Simulation summary

Calculations on ordered Mg0.5Cd1.5Pt3Si (R3m) with N12 (remark: doubtful: it includes the strain energy of another functional's geometry) yield a Mg2Pt3Si–Cd2Pt3Si mixing energy (R-3m endmembers as reference) of -4.154 meV atom⁻¹. Calculations on a neutral Al interstitial in Ga2Al (P4/mmm) (54-atom cell, Ga-rich) with r2SCAN meta-GGA yield an energy of formation of 0.42 eV. With SevenNet-l3i5 (machine-learned potential), we obtain for the (110) facet of Ti2V2Ir (I4/mmm) (thickness t = 8.6 Å) a surface energy σ of 1.70 J/m^2. Experiment gives Cu2SnS3 (Cc) an ionisation energy of 5.18 eV (powder, photoemission yield spectroscopy). Calculations on the (010) facet of Cu2SnS3 (dicopper tin trisulfide) (Fdd2) (thickness t = 11.4 Å) with r2SCAN meta-GGA yield an ionization potential of 5.01 eV. Calculations on the (100) facet of MgTiO3 (magnesium titanium trioxide) (P-1) (thickness t = 20.1 Å) with HSE06 hybrid DFT yield a ⟨d_NN⟩ of 1.838 Å, a vertical distance between the film's topmost and bottommost nuclei of 18.64 Å and a separation of the closest pair of atoms of 1.738 Å. Calculations on a two-dimensional structure of Bi5SbS3Te6 (Cm) (2-layer slab) with HISS+SOC (remark: doubtful) yield a CBM depth below vacuum of 5.00 eV. Calculations on the (110) facet of HfRuCoAl (F-43m) (thickness t = 6.5 Å) with GGA-PBEsol yield a near-Fermi-level density of states (DOS, window half-width ≈ 0.2 eV) of 0.757 states/eV per atom. With DFT-LDA, we obtain for TaSn2 (I4/mcm) a near-Fermi-level density of states (DOS, window half-width ≈ 0.4 eV) of 0.597 states/eV per atom. With GGA-PBEsol, we obtain for lead incorporated on the indium sublattice in YScInN3 (Pmmn) (sublattice concentration 1/8) a ΔE_sub of 2.11 eV. Calculations on platinum incorporated on the gold sublattice (site 3 of 3) in Pd2Au5Zn (Pbam) (sublattice concentration 1/20) with MS-PBEl (remark: doubtful: it includes the strain energy of another functional's geometry) yield a ΔE_sub of 0.24 eV. Calculations on the (11-20) facet of Ca2AsI (R-3m) (thickness t = 10.8 Å) with r2SCAN meta-GGA yield a surface energy σ of 0.75 J/m^2. As measured, Hf3N4 (I-43d) has a volume of 10.75 Å³/atom (diffraction). With r2SCAN meta-GGA, we obtain for Hf3N4 (trihafnium tetranitride) (Pnma) a mean atomic volume of 12.1 Å3/atom.